Calculated properties

* orthorhombic Ba<sub>2</sub>SrTi<sub>3</sub>O<sub>9</sub> (barium strontium titanium oxide) (Cmmm, orthorhombic): DFT (PBEsol) formation energy -3.27 eV per atom
* orthorhombic InCuO (indium copper oxide) (Pma2, orthorhombic): DFT (PBE) lowest optical phonon at the zone centre (negative if imaginary) -30.11 cm⁻¹
* orthorhombic SbVCl<sub>4</sub>I<sub>4</sub> (Pmmm, orthorhombic), sheared by +3% between the [100] and [001] axes: PBE+D3(BJ) net magnetic moment 0.09 μB per atom
* Bi4S3Te3, sheet, +2.4% biaxial strain in its plane: PBE+D3(BJ) electron affinity 5.21 eV
* orthorhombic CSi<sub>5</sub> (Cmc2<sub>1</sub>, orthorhombic): DFT (PBE) density 2.339 g/cm³, mean distance to the nearest neighbour 2.086 Å, lattice constant a 3.532 Å, lattice constant b 10.07 Å, lattice constant c 12.17 Å, mean distance from the C site to its 4 nearest neighbours 2.005 Å
* cubic Mg<sub>2</sub>Si (magnesium silicide) (Fm-3m, cubic): PW91 (remark: without LO-TO splitting) highest zone-center phonon frequency 279 cm⁻¹ [experimental value: highest zone-centre phonon 266.9 cm⁻¹ (300 K, infrared-active TO mode)]
* Pt3NiGe2Si2 (Pm), +3.6% uniaxial strain along [010]: DFT (PBE) density of states within about 0.2 eV of the Fermi level 0.294 states/eV per atom, uniaxial stress, positive in tension 4.558 GPa
* orthorhombic intermetallic NbW<sub>2</sub>Mo<sub>2</sub> (Fmm2, orthorhombic): MACE-MPA-0 (machine-learned potential) volume 16.3 Å³ per atom
* YScAl₂O₆ (P3̄m1), lattice fixed to that of YLuAl₂O₆: DFT (r2SCAN) lowest optical phonon at the zone centre (negative if imaginary) 124.0 cm⁻¹
* trigonal MoSeTe (P3m1, trigonal): PBE+D3(BJ) lattice constant a 3.385 Å, lattice constant c 26.43 Å, density 7.662 g/cm³, mean distance to the nearest neighbour 2.611 Å, shortest distance from Mo to its first shell of neighbours 2.541 Å, longest distance from Mo to its first shell of neighbours 2.708 Å
* open-framework Si (Si24): PET-OMat-S (machine-learned potential) elastic Debye temperature 545.0 K [experimental value: Si (Fd-3m): Debye temperature 640 K (bulk value)]
* TiWIr2 (P4/mmm): MACE-MPA-0 (machine-learned potential) formation energy -0.52 eV per atom
* hexagonal intermetallic Hf<sub>3</sub>Zr<sub>6</sub>V<sub>4</sub>Co (P6<sub>3</sub>/mmc, hexagonal): DFT (PBE) volume 19.3 Å³ per atom
* YNi2P2 (I4/mmm): DFT (PBE) density of states within about 0.2 eV of the Fermi level 0.313 states/eV per atom
* rhombohedral BiRuTi<sub>2</sub>O<sub>6</sub> (bismuth ruthenium titanium oxide) (R3, rhombohedral): DFT (PBE) density of states within about 0.2 eV of the Fermi level 0.358 states/eV per atom
* orthorhombic RbMn<sub>3</sub>F<sub>10</sub> (rubidium manganese fluoride) (Pmma, orthorhombic): PBE+U largest spin moment on one atom 4.130 μB